DFT (LDA) predicts that a two-dimensional (2D) nanosheet of platinum disulfide in No. 164 (2 layers) has a calculated bandgap energy of 0.69 eV. Experiment gives PtS2 (1T layered, P-3m1) a band gap of 1.03 eV (few layers, film, 3.8 nm, 77 K, STS).